According to DFT (PBE), Ti5VC6 (C2/m) has a density of states within about 0.4 eV of the Fermi energy of 0.244 states/eV per atom.
According to DFT (PBEsol), a neutral Si vacancy defect (site 1 of 2) in orthorhombic TaTi₃Si₄ (Pmmm, No. 47) (32-atom cell) has a density of states within about 0.4 eV of the Fermi energy of 0.652 states/eV per atom.
According to DFT (PBE), tetragonal GeSiCSn (P4̄m2, No. 115) (remark: doubtful) has a density of states within about 0.4 eV of the Fermi energy of 0.214 states/eV per atom.
According to DFT (PBEsol), trigonal TaWN₂ (P3m1, No. 156) (under -1.2% of biaxial strain in the (0001) plane) has a density of states within about 0.4 eV of the Fermi energy of 0.375 states/eV per atom.
Experiment gives ZrN (Fm-3m) a shear modulus of 160 GPa, a Young's modulus of 495 GPa (fcc), a C11 of 471 GPa (rock salt), a C12 of 88 GPa (295 K, neutron scattering) and a C44 of 138 GPa (rock salt). At the DFT (r2SCAN) level, rock-salt ZrN (Fm-3m) shows a density of states within about 0.4 eV of the Fermi energy of 0.322 states/eV per atom, a GH of 159.2 GPa, an isotropic Young's modulus in the Voigt–Reuss–Hill (VRH) scheme of 397.8 GPa, an elastic stiffness c11 of 566.7 GPa, an elastic stiffness c12 of 112.9 GPa and an elastic stiffness c44 of 125.2 GPa.
At the r2SCAN+SOC level, a F-for-C substitution (next to 3 Nb and 3 Ti) in trigonal Ti₃NbAl₂C₂ (P3m1, No. 156) (1 in 8) shows a density of states within about 0.4 eV of the Fermi energy of 0.401 states/eV per atom.
At the DFT (PBEsol) level, an In-for-Zn substitution in rhombohedral CuZnO₂ (R3m, No. 160) (14.3% In) shows a density of states within about 0.4 eV of the Fermi energy of 0.565 states/eV per atom.
According to DFT (PBEsol), rhombohedral ordered RuGe₀.₂Si₀.₈ (R3̄m, No. 166) has a density of states within about 0.4 eV of the Fermi energy of 0.172 states/eV per atom.
According to MS2, TiNbN2 (P4/mmm) has a density of states within about 0.4 eV of the Fermi energy of 0.436 states/eV per atom.
At the DFT (r2SCAN) level, an Al-for-Sn substitution (next to 3 Ge and 1 Sn) in rhombohedral ordered Sn₀.₅Ge₀.₃Si₀.₂ (R3m, No. 160) (6.67% Al) shows a density of states within about 0.4 eV of the Fermi energy of 0.107 states/eV per atom.
At the DFT (PBEsol) level, neutral As on the Ga site (4-fold site) in trigonal GaAlNAs (P3m1, No. 156) (32-atom cell) shows a density of states within about 0.4 eV of the Fermi energy of 0.070 states/eV per atom.
At the DFT (PBE) level, a neutral O vacancy defect (site 2 of 3) in orthorhombic RuIr₃O₈ (Cmmm, No. 65) (24-atom cell) shows a density of states within about 0.4 eV of the Fermi energy of 0.497 states/eV per atom.
According to DFT (r2SCAN), triclinic Re₁₈SeN₅ (P1, No. 1) (close pair) has a density of states within about 0.4 eV of the Fermi energy of 0.418 states/eV per atom.
At the DFT (PBEsol) level, SrCo2As2 (I4/mmm) shows a density of states within about 0.4 eV of the Fermi energy of 0.760 states/eV per atom, a spin polarisation near the Fermi level of 12.81 % and a largest local magnetic moment (spin contribution) of 0.492 μ_B.
According to DFT (PBE), a B-for-C substitution in trigonal TiMoC (P3m1, No. 156) (1 in 9) has a density of states within about 0.4 eV of the Fermi energy of 0.656 states/eV per atom.
According to DFT (PBEsol), a S-for-P substitution (site 3 of 6) in trigonal Nb₄CP₃ (P3m1, No. 156) (16.7% S) has a density of states within about 0.4 eV of the Fermi energy of 0.503 states/eV per atom.
According to DFT (PBEsol), trigonal potassium hexafluororhodate(IV) (P3̄m1, No. 164) has a density of states within about 0.4 eV of the Fermi energy of 0.560 states/eV per atom, a spin polarisation near the Fermi level of -59.47 % and a largest local magnetic moment (spin contribution) of 0.527 μ_B.
According to DFT (PBEsol), Cu substituting for Mn in MnZnS2 (P4/mmm) (1 in 8) has a density of states within about 0.4 eV of the Fermi energy of 0.309 states/eV per atom, a spin polarisation near the Fermi level of -5.99 %, a total spin magnetic moment of the cell of 30.66 μ_B and a largest local magnetic moment (spin contribution) of 3.877 μ_B.
According to DFT (PBEsol), an Au-for-Pt substitution in tetragonal PtNiSi₂ (P4mm, No. 99) (12.5% Au) has a density of states within about 0.4 eV of the Fermi energy of 0.304 states/eV per atom.
At the DFT-LDA level, hexagonal Mn₃Pd₃Si₂Ge (P6̄, No. 174) shows a density of states within about 0.4 eV of the Fermi energy of 0.530 states/eV per atom, a spin polarisation near the Fermi level of -48.72 % and a largest local magnetic moment (spin contribution) of 2.983 μ_B.
According to r2SCAN+D3(BJ), a neutral Hf vacancy defect in trigonal HfNbS₄ (P3̄m1, No. 164) (24-atom cell) has a density of states within about 0.4 eV of the Fermi energy of 0.652 states/eV per atom.
At the PBE+SOC level, a Te-for-Sb substitution (site 1 of 2) in trigonal In₃PSb₂ (P3m1, No. 156) (1 in 8) shows a density of states within about 0.4 eV of the Fermi energy of 0.129 states/eV per atom.
At the optB88-vdW level, monoclinic ordered Zr₀.₅Ti₀.₅SeTe (Pm, No. 6) shows a density of states within about 0.4 eV of the Fermi energy of 0.354 states/eV per atom.
At the DFT (PBE) level, an Al-for-Ni substitution (site 2 of 5) in orthorhombic Fe₃CoNi₈ (Pmmm, No. 47) (12.5% Al) shows a density of states within about 0.4 eV of the Fermi energy of 0.898 states/eV per atom, a spin polarisation near the Fermi level of -52.60 % and a largest local magnetic moment (spin contribution) of 2.839 μ_B.